Within PET-OMat-S (machine-learned potential), Co (space group Im-3m) is found to have an energy relative to the Pm-3n structure of 1.97 meV/atom.
When IrTi3 (Pm-3n) is measured, the Debye temperature is 238 K (calorimetric, specific heat). IrTi3 (space group Fm-3m) was studied in r2SCAN (remark: not the ground state), where its energy relative to the Pm-3n structure equals -8.20 meV/atom, its Poisson's ratio (Hill average) equals 0.292, its longitudinal speed of sound in a polycrystal equals 5.554 km/s, its transverse speed of sound in a polycrystal equals 3.012 km/s and its elastic Debye temperature equals 399.7 K.